Ni11Zn2O13 [Immm, no. 71] by r2SCAN => largest local spin magnetic moment μ_spin 1.650 μB
ScGaO3 [R32, no. 155] by SevenNet-l3i5 (machine-learned potential) => mean atomic volume 11.0 Å^3/atom
Li2BiNbO6 [Amm2], -1.5% uniaxial strain along [010] by LAK (remark: doubtful) => mh* (harmonic average over directions) 3.567 m0
Li5CdAg6Sn4 [Fmm2, no. 42], -2% uniaxial strain along [001] by PBE => longest center-to-vertex distance in the Ag coordination polyhedron 3.083 angstrom, strain averaged over the two transverse directions 0.670 %
Pd by PBE => elastic constant C44 63.40 GPa, polycrystalline Poisson's ratio ν (Hill average) 0.383, polycrystalline P-wave velocity 4.430 km/s, transverse acoustic velocity vT in polycrystalline form 1.928 km/s, ΘD (elastic) 261.1 K; vs experiment: C44 = 71.2 GPa (0 K, adiabatic), Poisson's ratio = 0.393 (polycrystal, 291 K, pure, cast), longitudinal speed of sound = 4540 m/s (fcc, 293 K), transverse speed of sound = 1932 m/s (polycrystal, 293 K), Debye temperature = 275 K
HfZrSi2 [Pmc21], +1.6% biaxial strain in the (010) plane by PBE => mean atomic volume 17.9 Å^3/atom
Sr2HfFeO6 [Fm-3m, no. 225], spins alternating (111) planes by PBE => net magnetic moment μ 0.00 Bohr magnetons per atom
HfZrPdP [P21/m, no. 11] by MACE-MPA-0 (machine-learned potential) => bulk modulus B0 152 GPa
Pt2NiZn [C2/m, no. 12] by LDA => transverse acoustic velocity vT in polycrystalline form 2.371 km/s, ΘD (elastic) 335.6 K
B2 LaMg by AM05 => mean atomic volume 30.2 Å^3/atom; vs experiment: volume = 31.17 Å³/atom (diffraction)
cubic K3Bi, +2% uniaxial strain along [110] by rev-vdW-DF2 => theoretical Eg (direct) 0.166 eV
In4NP2Sb [P-4m2, no. 115] by PBEsol (remark: doubtful) => density of states within about 0.2 eV of the Fermi energy 0.083 states/eV per atom
Li3LaPBi [P3m1, no. 156] by AM05 (remark: doubtful: the gap is so narrow that the bands may be crossed or inverted) => theoretical band gap 0.06 eV
6H-SiC by PW91 (remark: doubtful: it includes the strain energy of another functional's geometry) => formation energy from the elements -0.25 eV/atom; vs experiment: formation enthalpy = -65.2 kJ/mol, or -0.338 eV/atom (6H, 298 K)
Zr4Pt3NiGe4 [R3m, no. 160] by PBEsol => electron effective mass m* 1.25 m0
hexagonal close-packed Cd, +1% biaxial strain in the (0001) plane by AM05 => mean atomic volume 21.0 Å^3/atom; vs experiment: unstrained Cd (P63/mmc): volume = 21.59 Å³/atom (diffraction)
Ta3Zr2C3Si2 [R3m, no. 160], on the lattice of Ta3Ti2C3Si2 by PBE => theoretical band gap 0.00 eV
MgHg3Zn2Te6 [P3m1, no. 156] by PET-OMat-S (machine-learned potential) (remark: without LO-TO splitting) => maximum zone-center phonon frequency (no LO-TO splitting) 260 1/cm
NaTa2O5 [Pmmn, no. 59], on the lattice of NaV2O5 by r2SCAN => density of states within about 0.4 eV of the Fermi energy 0.197 states/eV per atom
BaMg2Bi2 [P-3m1, no. 164], +1.2% uniaxial strain along [0001] by HSE06@PBE => theoretical Eg (direct) 1.282 eV
ZrPtS2Se2 [Pm, no. 6], on the lattice of TiPtS2Se2 by PBE+D3(BJ) (remark: without LO-TO splitting) => maximum zone-center phonon frequency (no LO-TO splitting) 355 1/cm
Sr2ZrHfO6 [Amm2, no. 38], started as Cm by vdW-DF-C09 (remark: doubtful: it includes the strain energy of another functional's geometry) => structural energy difference relative to the Amm2 form -0.01 meV/atom
ZrVO4 [P-4m2, no. 115] by PBEsol => largest local spin magnetic moment μ_spin 1.035 μB
MgSnO2 [P4mm, no. 99], at 2 GPa by PBE+D3(BJ) (remark: doubtful) => electron effective mass m* 0.60 m0